{"formula": "In2Al3As2Sb3", "sg": "R3m, #160", "xc": "PET-OMat-S (machine-learned potential)", "remark": "without LO-TO splitting", "top zone-centre optical mode [cm⁻¹]": 342}
{"formula": "InAl2PAs2", "sg": "Immm, #71", "xc": "r2SCAN", "remark": "without LO-TO splitting", "top zone-centre optical mode [cm⁻¹]": 280}
{"formula": "V4AuAlC2", "sg": "P-6m2, #187", "xc": "PBEsol", "remark": "without LO-TO splitting", "top zone-centre optical mode [cm⁻¹]": 728}
{"formula": "NbCr2", "sg": "Fd-3m, #227", "case": "at the lattice parameters of VCr2", "xc": "MACE-MPA-0 (machine-learned potential)", "remark": "without LO-TO splitting", "top zone-centre optical mode [cm⁻¹]": 405}
{"formula": "Pb6HgSe7", "sg": "I4/mmm", "xc": "PBEsol", "remark": "without LO-TO splitting", "top zone-centre optical mode [cm⁻¹]": 171}
{"formula": "AgIn2S3I", "sg": "Cm", "xc": "PBEsol", "remark": "without LO-TO splitting", "top zone-centre optical mode [cm⁻¹]": 316}
{"formula": "InAl5As3Bi3", "sg": "P3m1, #156", "case": "at the lattice parameters of InAl5As3Sb3", "xc": "PBEsol", "remark": "without LO-TO splitting", "top zone-centre optical mode [cm⁻¹]": 370}
{"formula": "B5P3Sb2", "sg": "R3m, #160", "xc": "r2SCAN", "remark": "without LO-TO splitting", "top zone-centre optical mode [cm⁻¹]": 794}
{"formula": "CdHg3Se3Te", "sg": "R3m", "xc": "r2SCAN", "remark": "without LO-TO splitting", "top zone-centre optical mode [cm⁻¹]": 171}
{"formula": "Heusler ZrAu2In", "sg": "Fm-3m", "xc": "AM05", "remark": "without LO-TO splitting", "top zone-centre optical mode [cm⁻¹]": 136}
{"formula": "LiAg2SbS4", "sg": "I-4, #82", "case": "+0.5% axial strain in the [110] direction", "xc": "r2SCAN", "remark": "without LO-TO splitting", "top zone-centre optical mode [cm⁻¹]": 364}
{"formula": "VCr3B2", "sg": "Fmm2, #42", "case": "-0.8% axial strain in the [001] direction", "xc": "HSE06", "remark": "without LO-TO splitting", "top zone-centre optical mode [cm⁻¹]": 710}
{"formula": "Na3AsSe4", "sg": "I-42m, #121", "case": "at the lattice parameters of Na3SbSe4", "xc": "r2SCAN", "remark": "without LO-TO splitting", "top zone-centre optical mode [cm⁻¹]": 279}
{"formula": "In4LaCd", "sg": "P4/mmm, #123", "xc": "r2SCAN", "remark": "without LO-TO splitting", "top zone-centre optical mode [cm⁻¹]": 128}
{"formula": "titanium orthosilicate", "sg": "Cmmm, #65", "xc": "PBEsol", "remark": "without LO-TO splitting", "top zone-centre optical mode [cm⁻¹]": 849}
{"formula": "BeCd2O3", "sg": "Imm2, #44", "case": "-2.4% equibiaxial strain in (001)", "xc": "HSE06", "remark": "without LO-TO splitting", "top zone-centre optical mode [cm⁻¹]": 776}
{"formula": "wurtzite ZnO", "sg": "P63mc", "case": "+4.5% shear strain between [1-100] and [11-20]", "experimental value": "unstrained ZnO (P63mc): highest zone-centre phonon = 551.7 cm⁻¹ (single crystal, 10 K, inelastic neutron scattering)", "xc": "LDA", "remark": "without LO-TO splitting", "top zone-centre optical mode [cm⁻¹]": 554}
{"formula": "germanium disulfide", "sg": "I-42d, #122", "case": "-1.2% axial strain in the [110] direction", "xc": "PBEsol", "remark": "without LO-TO splitting", "top zone-centre optical mode [cm⁻¹]": 396}
{"formula": "nickel diphosphide", "sg": "Pnnm, #58", "xc": "PET-OMAD-S (machine-learned potential)", "remark": "without LO-TO splitting", "top zone-centre optical mode [cm⁻¹]": 444}
{"formula": "Ta2V4CN2", "sg": "C2, #5", "xc": "PBEsol", "remark": "without LO-TO splitting", "top zone-centre optical mode [cm⁻¹]": 754}
{"formula": "TiAlO3", "sg": "R-3, #148", "case": "+1% equibiaxial strain in (0001)", "xc": "MACE-MPA-0 (machine-learned potential)", "remark": "without LO-TO splitting", "top zone-centre optical mode [cm⁻¹]": 678}
{"formula": "Cs2Li3At5", "sg": "C2/m", "xc": "HSE06", "remark": "without LO-TO splitting", "top zone-centre optical mode [cm⁻¹]": 288}
{"formula": "CdHg5S2Se4", "sg": "P1", "case": "+0.5% biaxial strain in the (001) plane", "xc": "r2SCAN", "remark": "without LO-TO splitting", "top zone-centre optical mode [cm⁻¹]": 261}
{"formula": "BaCo2Sn2", "sg": "I4/mmm, #139", "case": "at the lattice parameters of BaIr2Sn2", "xc": "r2SCAN", "remark": "without LO-TO splitting", "top zone-centre optical mode [cm⁻¹]": 213}